1. CuRb2Se2TaTe2 (C2/c): r2SCAN+rVV10 bulk modulus K 19 GPa
2. O6Ti5 (Cc): r2SCAN+U bulk modulus K 157 GPa
3. MoS4Te2Ti2 (P21/m): r2SCAN+rVV10 bulk modulus K 40 GPa
4. BaHgSe2 (Pmc21): r2SCAN+rVV10 bulk modulus K 37 GPa
5. Ba2CdPSb (Cmc21): r2SCAN+rVV10 bulk modulus K 32 GPa
6. Al2Li2Mg3Se5Te2 (P-3m1): r2SCAN+rVV10 bulk modulus K 38 GPa
7. BN (P63/mmc): r2SCAN bulk modulus K 128 GPa; vs measured: bulk modulus = 27.4 GPa (hexagonal layered, AA' stacking, 300 K, high-pressure powder XRD in diamond anvil cell)
8. KN2O2Zr3 (R3m): r2SCAN bulk modulus K 155 GPa